Calculated properties

## Cu$_{3}$Se$_{2}$Cl (space group Cc)
r2SCAN results
cell volume per atom: 20.2 Å^3/atom

## intermetallic Sc$_{4}$TiCo$_{5}$ (space group P4/mmm)
r2SCAN results
cell volume per atom: 15.0 Å^3/atom

## lanthanum rhodium platinum silicide (La$_{2}$RhPt$_{3}$Si$_{4}$) (space group P$\bar{4}$m2)
r2SCAN results
cell volume per atom: 18.0 Å^3/atom

## Sc2PTe2 (space group R-3m)
r²SCAN+rVV10 results
cell volume per atom: 25.3 Å^3/atom

## Na3Tb2DyTe6 (space group C2/m)
r²SCAN+rVV10 results
cell volume per atom: 31.1 Å^3/atom

## HfCo5 (space group P6/mmm)
r2SCAN results
cell volume per atom: 12.8 Å^3/atom

## Sc6Al2CN (space group Fm-3m)
r2SCAN results
cell volume per atom: 17.6 Å^3/atom

## thallium silver mercury sulfide (TlAgHgS$_{2}$) (space group C2/m)
r²SCAN+rVV10 results
cell volume per atom: 24.6 Å^3/atom

## rubidium potassium gallium hydride (RbKGa$_{2}$H$_{8}$) (space group R$\bar{3}$)
r2SCAN results
cell volume per atom: 16.6 Å^3/atom

## BiCoTeO6 (space group P-31c)
r²SCAN+U results
cell volume per atom: 12.4 Å^3/atom

## intermetallic Sc$_{2}$MnPd$_{9}$ (space group P4/mmm)
r2SCAN results
cell volume per atom: 15.4 Å^3/atom

## RuCu2Zn5 (space group I4/mmm)
r2SCAN results
cell volume per atom: 12.9 Å^3/atom

## ordered Sr$_{0.5}$Ca$_{0.5}$Ge$_{2}$ (space group F$\bar{4}$3m)
r2SCAN results
cell volume per atom: 23.2 Å^3/atom

## CaLaAgTe3 (space group P21/m)
r²SCAN+rVV10 results
cell volume per atom: 32.1 Å^3/atom

## Gd2Au5Al10Si2 (space group I4/mmm)
r2SCAN results
cell volume per atom: 18.5 Å^3/atom

## NaSr2TeO6 (space group P21/c)
r2SCAN results
cell volume per atom: 14.0 Å^3/atom

## ScSn (space group Pnma)
r2SCAN results
cell volume per atom: 23.7 Å^3/atom

## SrPdAgSb2 (space group I-4m2)
r²SCAN+rVV10 results
cell volume per atom: 24.5 Å^3/atom

## Tl$_{5}$AsS$_{4}$ (space group C2/m)
r²SCAN+rVV10 results
cell volume per atom: 26.6 Å^3/atom

## BaLaCu2As2 (space group P-3m1)
r2SCAN results
cell volume per atom: 23.2 Å^3/atom

## intermetallic VFe$_{4}$Ir (space group F$\bar{4}$3m)
r2SCAN results
cell volume per atom: 12.6 Å^3/atom

## Mn$_{2}$As (dimanganese arsenide) (space group Pnma)
r2SCAN results
cell volume per atom: 15.3 Å^3/atom
experimental value: Mn2As (P4/nmm): volume 14.86 Å³/atom (diffraction)

## barium silver selenide (BaAg$_{2}$Se$_{2}$) (space group C2/c)
r²SCAN+rVV10 results
cell volume per atom: 28.0 Å^3/atom

## potassium manganese chloride (K$_{5}$MnCl$_{8}$) (space group Cmmm)
r²SCAN+U+rVV10 results
cell volume per atom: 33.0 Å^3/atom

## Pu$_{2}$O$_{3}$ (plutonium(III) oxide) (space group P$\bar{3}$m1)
r²SCAN+U results
cell volume per atom: 15.1 Å^3/atom
experimental value: volume 15.21 Å³/atom (diffraction)

## CuGe$_{2}$Te$_{4}$ (space group P$\bar{4}$2m)
r²SCAN+rVV10 results
cell volume per atom: 29.4 Å^3/atom

## Ni5Zn (space group C2/m)
r2SCAN results
cell volume per atom: 10.8 Å^3/atom

## strontium gold tin antimonide (Sr$_{2}$Au$_{4}$Sn$_{3}$Sb) (space group P$\bar{4}$m2)
r2SCAN results
cell volume per atom: 25.5 Å^3/atom

## (NH$_{4}$)$_{2}$Cu(PO$_{3}$F)$_{2}$·2H$_{2}$O (space group C2/m)
r²SCAN+U+rVV10 results
cell volume per atom: 8.5 Å^3/atom
experimental value: volume 8.93 Å³/atom (293 K, diffraction)

## calcium cerium vanadium oxide (Ca$_{3}$CeV$_{4}$O$_{12}$) (space group Pm)
r²SCAN+U results
cell volume per atom: 11.1 Å^3/atom

## Na$_{2}$Cu$_{7}$O$_{14}$Se$_{4}$Cl$_{4}$ (space group P$\bar{1}$)
r2SCAN results
cell volume per atom: 15.3 Å^3/atom
experimental value: volume 15.14 Å³/atom (293 K, diffraction)

## calcium palladium germanide (Ca$_{2}$Pd$_{4}$Ge$_{3}$) (space group Cmce)
r2SCAN results
cell volume per atom: 18.0 Å^3/atom